PET-OMat-S+D3(BJ) (machine-learned potential) gives MgSnO2 (P4mm) (at 2 GPa) (remark: without LO-TO splitting) a maximum zone-center phonon frequency (no LO-TO splitting) of 615 1/cm.

PET-OMat-S (machine-learned potential) predicts that cubic NiMo$_3$ (Pm$\bar{3}$m) (remark: without LO-TO splitting) has a maximum zone-center phonon frequency (no LO-TO splitting) of 246 1/cm.

DFT-r2SCAN predicts that tetragonal scandium tantalate (ScTaO$_4$) (P$\bar{4}$m2) (remark: without LO-TO splitting) has a maximum zone-center phonon frequency (no LO-TO splitting) of 689 1/cm.

Experiment gives unstrained InP (zincblende, F-43m) a highest zone-centre phonon of 308.2 cm⁻¹ (4.2 K, quoted from earlier work). GFN1-xTB (tight binding) predicts that zinc-blende InP (F-43m) (+2.4% shear strain between [110] and [001]) (remark: without LO-TO splitting) has a maximum zone-center phonon frequency (no LO-TO splitting) of 335 1/cm.